{"compound": "Ge2Y2Te5", "space_group": "#164", "method": "LDA", "lowest optical phonon at the zone centre (negative if imaginary) [cm⁻¹]": 29.31}
{"compound": "MnKP", "space_group": "#129", "system": "8 GPa", "experiment": "MnKP (P4/nmm) at ambient pressure: volume = 22.77 Å³/atom (diffraction)", "method": "PET-OMat-S (machine-learned potential)", "remark": "not the ground state", "volume [Å³/atom]": 17.5}
{"compound": "MgZnO2", "space_group": "P3m1", "system": "+3% biaxial strain in the (0001) plane", "experiment": "MgZnO2 (alloy, P63mc): band gap = 4.5 eV (film)", "method": "WC", "calculated smallest direct gap [eV]": 1.699}
{"compound": "alpha-tungsten", "system": "-4.5% isotropic strain within the (001) plane", "experiment": "unstrained W (Im-3m): band gap = 0 eV (a metal, no gap)", "method": "PBE", "calculated band gap [eV]": 0.00}
{"compound": "Sc2InN3", "space_group": "P-3m1", "system": "+2% uniaxial strain along [0001]", "method": "r2SCAN", "lowest optical phonon at the zone centre (negative if imaginary) [cm⁻¹]": 115.7, "mean electronic relative permittivity": 8.444, "long-wavelength refractive index (mean over directions)": 2.906, "birefringence (extraordinary less ordinary index)": -0.009}
{"compound": "AlScLa2O6", "space_group": "#123", "method": "PBE", "mean electron mass [m_e]": 0.65}
{"compound": "Mo2W2STe7", "space_group": "#6", "method": "LDA", "hole mass (harmonic mean over directions) [m_e]": 2.483}
{"compound": "Mg3As2", "space_group": "Pn-3m", "method": "PBEsol", "remark": "without LO-TO splitting", "top optical phonon [cm-1]": 356}
{"compound": "iron distannide", "space_group": "#69", "system": "-2% uniaxial deformation along [001]", "experiment": "unstrained FeSn2 (I4/mcm): volume = 18.97 Å³/atom (diffraction)", "method": "SevenNet-0 (machine-learned potential)", "volume [Å³/atom]": 18.5}
{"compound": "K2TaVO6", "space_group": "Fm-3m", "system": "on the lattice of K2TaNbO6", "method": "MACE-MPA-0 (machine-learned potential)", "remark": "without LO-TO splitting", "top optical phonon [cm-1]": 729}
{"compound": "Co2CuMo", "space_group": "#123", "method": "WC", "density of states within about 0.2 eV of the Fermi level [states/eV per atom]": 1.115, "mean Fermi velocity [10⁵ m/s]": 2.589}
{"compound": "yttrium chromite", "space_group": "#62", "method": "PBE", "remark": "not the ground state", "volume [Å³/atom]": 11.1}
{"compound": "ZrHfCSe", "space_group": "#160", "method": "PBEsol", "remark": "doubtful", "mean Fermi velocity [10⁵ m/s]": 5.370}
{"compound": "MoWO6", "space_group": "#99", "system": "-1.5% isotropic strain within the (001) plane", "method": "PBEsol0", "calculated band gap [eV]": 1.88}
{"compound": "α-cristobalite silica", "space_group": "#92", "system": "+2% uniaxial deformation along [110]", "experiment": "SiO2 (amorphous): electron mass = 0.5 m_e (film, tunnelling effective mass, thermally grown thin oxide, Fowler-Nordheim tunnelling)", "method": "r2SCAN", "mean electron mass [m_e]": 0.55}
{"compound": "SbGaNP", "space_group": "#6", "system": "uniaxial [001] strain of +1.5%, laterally clamped", "method": "MACE-MPA-0 (machine-learned potential)", "energy relative to the unstrained cell [meV/atom]": 0.854, "uniaxial stress, positive in tension [GPa]": 0.959}
{"compound": "CsCl-type CoSi", "space_group": "Pm-3m", "method": "LDA", "net moment [μB/atom]": 0.15}
{"compound": "B2Nb2SO7", "space_group": "Cm", "system": "-3% biaxial strain in the (010) plane, other dimensions held", "method": "revTPSS", "calculated smallest direct gap [eV]": 1.302}
{"compound": "Si2GeO6", "space_group": "C222", "system": "-3% biaxial strain in the (100) plane", "method": "rigid-ion Morse (force field)", "energy relative to the unstrained cell [meV/atom]": 15.79, "mean in-plane stress, positive in tension [GPa]": -5.601}
{"compound": "ZnHgS2", "space_group": "#156", "system": "-0.8% uniaxial deformation along [0001]", "method": "PBE", "lattice constant a [Å]": 4.032, "lattice constant c [Å]": 6.633, "density [g/cm³]": 5.869, "mean distance to the nearest neighbour [Å]": 2.415, "shortest distance from Zn to its first shell of neighbours [Å]": 2.342, "longest distance from Zn to its first shell of neighbours [Å]": 2.428}
{"compound": "BiSb3Te6", "system": "2D sheet, biaxially strained in plane by +3%", "method": "PBE", "electron affinity [eV]": 4.82}
{"compound": "4H-gold", "space_group": "#194", "system": "uniaxial [0001] strain of +1.5%, laterally clamped", "method": "PW91", "mean Fermi velocity [10⁵ m/s]": 13.07}
{"compound": "GeSiO4", "space_group": "#4", "system": "-3.6% isotropic strain within the (100) plane", "method": "PBE", "volume [Å³/atom]": 14.4}
{"compound": "Ta3SbO10", "space_group": "#25", "system": "+1.2% uniaxial deformation along [001]", "method": "PBEsol", "lattice constant a [Å]": 3.827, "lattice constant b [Å]": 3.853, "lattice constant c [Å]": 13.18, "density [g/cm³]": 7.043, "mean distance to the nearest neighbour [Å]": 1.934, "shortest distance from O to its first shell of neighbours [Å]": 1.877}
{"compound": "ReWO6", "space_group": "#123", "system": "9 GPa", "method": "PBE", "density of states at the Fermi level [states/eV per atom]": 0.166}
{"compound": "Hf2Sn3O10", "space_group": "R-3m", "method": "PBE", "mean electron mass [m_e]": 0.31}
{"compound": "AlGa3In2As6", "space_group": "#8", "system": "+2% uniaxial deformation along [100]", "method": "PBEsol", "longest distance from As to its first shell of neighbours [Å]": 2.648, "mean transverse strain [%]": -0.433}
{"compound": "TcWO6", "space_group": "#123", "method": "PBEsol", "density of states within about 0.2 eV of the Fermi level [states/eV per atom]": 0.189}
{"compound": "SrBrI", "space_group": "#156", "method": "LDA", "bulk modulus [GPa]": 18}
{"compound": "GeSSe", "space_group": "P1", "method": "PET-OMat-S+D3(BJ) (machine-learned potential)", "energy of formation [eV/atom]": -0.33}
{"compound": "WMo2", "space_group": "Fmmm", "system": "+3.6% shear strain between [100] and [001]", "method": "PET-OMat-S (machine-learned potential)", "energy relative to the unstrained cell [meV/atom]": 6.967, "shear stress [GPa]": 3.920}
{"compound": "trititanium pentoxide", "space_group": "#12", "system": "+1% isotropic strain within the (100) plane", "experiment": "unstrained Ti3O5 (C2/m): volume = 10.93 Å³/atom (diffraction)", "method": "GFN1-xTB (tight binding)", "volume [Å³/atom]": 10.0}